{"compound": "NbO6Pb2Sn", "space_group": "P4/mmm, no. 123", "method": "SevenNet-l3i5 (machine-learned potential)", "E_form [eV/atom]": -1.64}
{"compound": "AlMg", "space_group": "R-3m, no. 166", "method": "EAM (force field)", "volume per atom [Å³/atom]": 19.2}
{"compound": "AlGaO6Sc2", "space_group": "Cm, no. 8", "method": "DFT-PBE", "calculated min. direct gap [eV]": 3.546}
{"compound": "GaInN4Sc2", "space_group": "Fmmm, no. 69", "method": "DFT-PBE", "total-energy difference E − E(ordered Pmm2) [meV per atom]": 3.825}
{"compound": "Au2P", "space_group": "Fd-3m, no. 227", "method": "PET-OMat-S (machine-learned potential)", "lowest zone-centre optic mode frequency (negative when imaginary) [cm⁻¹]": -194.7}
{"compound": "BrINi", "system": "two-dimensional (2D) nanosheet", "method": "hybrid DFT (HSE06)", "calculated energy band gap [eV]": 2.33}
{"compound": "Cs2F6Ti", "space_group": "P-3m1, no. 164", "method": "DFT (LDA)", "volume per atom [Å³/atom]": 16.6, "experiment": "volume 18.59 Å³/atom (295 K, diffraction)"}
{"compound": "TiSiC2", "space_group": "P63mc", "system": "at 5 GPa", "method": "DFT-PBEsol", "unit-cell edge length a [angstrom]": 3.201, "cell length c [angstrom]": 10.14, "crystallographic density D_x [g cm⁻³]": 3.690, "mean NN distance [angstrom]": 1.897, "average of the 4 shortest interatomic distances from the Ti site [angstrom]": 1.984}